DFT results

ZnLaSi in No. 194; PBEsol; elastic stiffness coefficient c33: 122.8 GPa; elastic stiffness coefficient c44: 63.94 GPa; polycrystalline Poisson's ratio ν (Hill average): 0.205; longitudinal wave velocity of the polycrystalline aggregate: 5.302 km/s; transverse elastic wave velocity in the polycrystal: 3.228 km/s; Debye temperature from elastic wave velocities: 380.5 K
YKS2 in No. 164; HSE06; cell volume per atom: 26.2 Å³ per atom; vs expt.: YKS2 (R-3m): volume = 25.54 Å³/atom (293 K, diffraction)
B4PAsSb2 in No. 160; r2SCAN; E_form: 0.13 eV/atom
Al2GaScN4 in No. 111, uniaxial strain ∥ [001]: -1.5%; MACE-MPA-0 (machine-learned potential); E_strain: 1.265 meV/atom; uniaxial tensile stress (negative in compression): -2.229 GPa
Zr4CdAg in P4/mmm; PBEsol; cell volume per atom: 20.9 Å³ per atom
YSAt in No. 11; LDA; lowest ω_opt(Γ) (< 0 if imaginary): 41.73 cm⁻¹
TiV3O6 in R3; TASK; electronic density of states near the Fermi level (within about 0.4 eV): 0.462 states/eV per atom; degree of spin polarisation around E_F: 99.98 %; maximum local spin moment: 2.269 μ_B
Al3GaN4 in No. 156, at 5 GPa; PBEsol; lowest ω_opt(Γ) (< 0 if imaginary): 129.0 cm⁻¹; orientation-averaged phonon thermal conductivity at 300 K: 162.3 W/mK; lattice contribution to the thermal conductivity normal to the c axis at 300 K: 199.9 W/mK; c-axis κ_lat at 300 K: 87.07 W/mK; mean κ_lat of the monoisotopic crystal at T = 300 K: 169.1 W/mK
InPt3Sb in No. 187, fixed Ni3InSb cell; WC; electronic density of states near the Fermi level (within about 0.2 eV): 0.316 states/eV per atom
SrH2PbO2BrCl in Cm, +1% uniaxial strain along [100]; r2SCAN; calculated energy gap: 3.78 eV
Ge5Si3 in No. 6, +2.4% equibiaxial strain in (001); HSE06 (remark: doubtful); calculated energy gap: 0.52 eV
Fr2Ag5AuS4 in C2/m; BEEF-vdW; cell volume per atom: 35.0 Å³ per atom
GaV2 in No. 139; LDA; E_form: -0.23 eV/atom
Tl2Li2STe3 in No. 5, +1% equibiaxial strain in (001); MACE-MPA-0 (machine-learned potential); lowest ω_opt(Γ) (< 0 if imaginary): 34.34 cm⁻¹
Ga2AlP3 in I-4m2, +1.5% biaxial strain in the (001) plane; r2SCAN; lattice parameter a: 3.918 Å; cell parameter along the c axis: 16.14 Å; ρ: 3.477 g cm⁻³; avg. NN distance r_NN: 2.375 Å; minimum first-shell coordination distance d_min of P: 2.374 Å; longest P bond length in the first coordination shell: 2.379 Å
Pt2SnS4Se2 in No. 156, uniaxial strain ∥ [1-100]: -1.5%; r2SCAN+D3(BJ); cell volume per atom: 20.9 Å³ per atom
CaI2 in P-62m; LDA; E_form: -1.90 eV/atom; vs expt.: CaI2 (P-3m1): formation enthalpy = -533.5 kJ/mol (single crystal, 298 K)
ScLuSe2 in No. 160; HISS; calculated energy gap: 0.00 eV
SnCaSeO6 in No. 149; HSE06; average electron effective mass: 0.45 m_e
arsenic in No. 12; optB88-vdW; electronic density of states near the Fermi level (within about 0.4 eV): 0.128 states/eV per atom; ω_max(Γ) of the simulation cell: 256.1 cm⁻¹
ZnCuV4 in No. 123; PET-OMat-S (machine-learned potential); cell volume per atom: 13.3 Å³ per atom
Cu2CdGeS2Se2 in Fmm2; LDA; calculated energy gap: 0.17 eV
Co2LaSrN2 in No. 115; vdW-DF-cx (remark: doubtful: it includes the strain energy of another functional's geometry); E_form: -0.90 eV/atom
VRu2Mg in Fm-3m, at 10 GPa; HISS+SOC (remark: without LO-TO splitting); highest-frequency Γ mode without LO–TO splitting: 400 cm⁻¹